Calculations on HgCu₂GeTe₂Se₂ [C2, no. 5] with r2SCAN yield a bulk modulus K of 57 GPa.
Calculations on BiIn₂Te [R-3m, no. 166] with r2SCAN yield a formation energy from the elements of -0.2 eV per atom.
With isotropic Eliashberg theory in r2SCAN, we obtain for Zr₃MgN [Pm-3m, no. 221] an isotropic Migdal–Eliashberg critical temperature of 0.2 K.
Calculations on NiRhAs [P4/nmm] with r2SCAN yield a magnetic moment per atom of 0.0 μB per atom.
With r2SCAN, we obtain for TmB2C2 [P4/mbm] a mean atomic volume of 10 Å3/atom. Measurements on it find a volume of 9.86 Å³/atom (diffraction).
Calculations on Mg₂Ge₃O₈ [C2/m, no. 12] with MPB, on r2SCAN with the gap of HSE06 yield a minimum waveguide pitch (two guides, λ = 532 nm) of 1310 nm.
With r2SCAN's bands fitted to HSE06's (with spin-orbit coupling), we obtain for GaZn₂AgO₄ [I-42m, no. 121] a bandgap of the input band structure (HSE06 with SOC) of 1.59 eV.
Calculations on YCa₂Se₃ [P-3m1, no. 164] with r2SCAN+rVV10, from the optical spectrum yield a free-carrier plasma energy of 3.29 eV.
Calculations on K2Ba2O3 [R-3m] with r2SCAN yield a bulk modulus K of 38 GPa.
With r2SCAN, we obtain for Ag2MgGeO4 [Pc] an electronic contribution to the dielectric constant from r2SCAN of 4.06.
With r2SCAN, we obtain for SnPd₃Ba [Imma, no. 74] a formation energy from the elements of -0.6 eV per atom.
With r2SCAN+rVV10, without spin-orbit coupling, over all directions, we obtain for AgZn2InTe4 [I-42m] a me* of 0.10 m_e.
With r2SCAN+D4, we obtain for Bi4GeSe4 [P-3m1] a mean atomic volume of 29 Å3/atom.
With HSE06, we obtain for GaKSb₄ [Pnma, no. 62] a mean atomic volume of 33 Å3/atom.
With HSE06, we obtain for GaSc₃S₆ [R3, no. 146] a theoretical direct gap Eg^dir of 2.62 eV.
Calculations on Al₆C₃N₂ [R-3m, no. 166] with r2SCAN+rVV10 yield a crystal density of 3.16 g/cm³, a decomposition energy (negative if stable) of 56 meV atom⁻¹ and a cohesive energy of 5.71 eV per atom. In the lab, Al6C3N2 (R-3m) shows a density of 3.04 g/cm³.